Pt<sub>2</sub>Nb<sub>3</sub>Hf<sub>3</sub> (Pmm2, No. 25) was studied in r2SCAN, where its density of states within about 0.2 eV of the Fermi level equals 0.587 states/eV per atom.

laitakarite (Bi4Se3) (R-3m) (+2% biaxial strain in the (10-10) plane) was studied in CHGNet 0.3.0+D3(BJ) (machine-learned potential), where its energy relative to the unstrained cell equals -1.778 meV/atom and its mean in-plane stress, positive in tension equals -0.734 GPa.

AuCuFe2O4 (P-6m2) (+2.4% biaxial strain in the (0001) plane, other dimensions held) was studied in SCAN+rVV10, where its magnetic moment equals 1.24 μB per atom.

Within PET-MAD-S 1.6 (machine-learned potential), GaCuTeS (Cc, No. 9) (-1% biaxial strain parallel to (001)) is found to have a volume of 22.5 Å³ per atom.

SrCrSi4O10 (P4/ncc) was studied in SevenNet-0 (machine-learned potential), where its elastic constant C44 equals 20.23 GPa, its Poisson's ratio (Hill average) equals 0.325, its longitudinal speed of sound in a polycrystal equals 6.365 km/s, its transverse speed of sound in a polycrystal equals 3.244 km/s and its elastic Debye temperature equals 447.4 K.

Within PBEsol, Fe7Al (I4/mmm) is found to have a bulk modulus of 166 GPa.

GaSb (gallium(III) antimonide) (P2/m, No. 10) was studied in r2SCAN, where its volume equals 23.9 Å³ per atom.

Sn<sub>4</sub>CaSr (P2/m, No. 10) was studied in MACE-MPA-0 (machine-learned potential), where its shear modulus (Hill average) equals 17.05 GPa, its Young's modulus (Hill average) equals 44.15 GPa, its Poisson's ratio (Hill average) equals 0.294, its longitudinal speed of sound in a polycrystal equals 3.308 km/s, its transverse speed of sound in a polycrystal equals 1.786 km/s and its elastic Debye temperature equals 188.6 K.

Within rSCAN, wurtzite cadmium monosulfide (uniaxially strained by +1% along [1-100], zero transverse strain) is found to have an electron effective mass of 0.14 electron masses. In experiments on unstrained CdS (P63mc), the electron mass is 0.21 m_e (average weighted mass).

Within rev-vdW-DF2, Al<sub>2</sub>Mg<sub>2</sub>Se<sub>3</sub>Te<sub>2</sub> (P-3m1, No. 164) is found to have a lowest optical phonon at the zone centre (negative if imaginary) of 30.07 cm⁻¹.

CuFeO2 (P63/mmc) (spins up-up-down-down) was studied in LDA (VWN), where its magnetic moment equals 0.00 μB per atom. Experimentally, CuFeO2 (delafossite, rhombohedral, R-3m) has a saturation moment per atom of 1.25 μB (powder, in a saturating field, 8 K, pulsed-field magnetization).

CaAg6Ga2 (P4/mmm) was studied in PBEsol (remark: without LO-TO splitting), where its highest zone-center phonon equals 234 cm⁻¹.

Cu2ZnGeS3Te (Aem2) was studied in PET-OMat-S (machine-learned potential), where its transverse speed of sound in a polycrystal equals 2.388 km/s and its elastic Debye temperature equals 288.0 K.

Within TASK, Al<sub>3</sub>Pd<sub>4</sub>MgCa<sub>2</sub> (P-4m2, No. 115) is found to have a density of states within about 0.2 eV of the Fermi level of 0.382 states/eV per atom.

Within PET-MAD-S 1.6+D3(BJ) (machine-learned potential), Mg2Cd3Se3Te2 (R3m) is found to have a formation energy of -0.90 eV per atom.

NaTaI6 (C2/m) was studied in PET-OMat-S+D3(BJ) (machine-learned potential), where its volume equals 37.8 Å³ per atom.

C<sub>8</sub>H<sub>26</sub>Al<sub>2</sub>N<sub>4</sub> (P-1, No. 2) was studied in PET-OMat-S+D3(BJ) (machine-learned potential), where its volume equals 8.2 Å³ per atom.

β-magnesium pyrovanadate was studied in r2SCAN (remark: doubtful), where its hole mass (harmonic mean over directions) equals 2.560 m_e.

Within HISS+SOC, thortveitite (scandium pyrosilicate) is found to have a computed band gap of 7.40 eV.

C12H16NiO2S8 (P-1) was studied in vdW-DF3-opt2 (remark: doubtful), where its hole mass (harmonic mean over directions) equals 1.728 m_e.

RbCaSbBr6 (P-31m) was studied in HSE06, where its energy relative to the P312 order equals 70.27 meV/atom.

Within PBEsol, Ni<sub>5</sub>PdPtCo (P4/mmm, No. 123) (+0.5% [110] uniaxial strain) is found to have a density of states within about 0.2 eV of the Fermi level of 1.413 states/eV per atom, a spin polarisation near the Fermi level of -69.44 %, a largest spin moment on one atom of 1.864 μB, an energy relative to the unstrained cell of 0.202 meV/atom and a uniaxial stress, positive in tension of 1.179 GPa.

Gd2BiO2 (I4/mmm) (-2% biaxial strain in the (001) plane) was studied in HSE12s, where its volume equals 20.3 Å³ per atom.

scheelite-type strontium molybdate(VI) (pressurized to 12 GPa) was studied in HSE06, where its change in volume equals -12.16 %.

Within r2SCAN, Re<sub>2</sub>Ta<sub>2</sub>S<sub>6</sub>TeSe (Cm, No. 8) is found to have a formation energy of -0.79 eV per atom.

Within PBEsol, Al<sub>3</sub>Co<sub>2</sub>W (P4/mmm, No. 123) is found to have a volume of 12.5 Å³ per atom.

Within r2SCAN+rVV10, BiSn<sub>2</sub>Ag<sub>6</sub>Au<sub>3</sub> (P3m1, No. 156) is found to have a volume of 19.4 Å³ per atom.

Within AM05, Na4Si3Ge (Pmm2) (on the lattice of Na4Ga3Ge) is found to have a density of states within about 0.2 eV of the Fermi level of 0.413 states/eV per atom.

Within r2SCAN+D3(BJ), NbO<sub>2</sub> (niobium(IV) oxide) (Fmm2, No. 42) is found to have a lattice constant a of 2.935 Å, a lattice constant b of 9.871 Å, a lattice constant c of 5.162 Å, a density of 5.547 g/cm³ and a mean distance to the nearest neighbour of 2.011 Å. Experimentally, NbO2 (tetragonal, I41/a) has a density of 5.951 g/cm³ (298 K, X-ray density).

PbPt<sub>6</sub>Ta (Amm2, No. 38) (+1% biaxial strain parallel to (100)) was studied in HSE06, where its computed band gap equals 0.00 eV.

ZnMnZr<sub>2</sub> (P4/mmm, No. 123) was studied in PET-OMat-S (machine-learned potential), where its formation energy equals -0.15 eV per atom.

Pt<sub>2</sub>MnZr (Pmmm, No. 47) (+1% (001) biaxial strain, out-of-plane dimension fixed) was studied in PBEsol (remark: not the ground state), where its magnetic moment equals 0.00 μB per atom.